Calculated properties

At the r2SCAN level, CsCl-type HfOs shows a volume per atom of 17.1 Å³ per atom. Measurements on HfOs (Pm-3m) find a volume of 16.99 Å³/atom (diffraction).
At the HSE06 level, La2HfN2Se2 in I4/mmm shows a computed bandgap energy of 1.73 eV.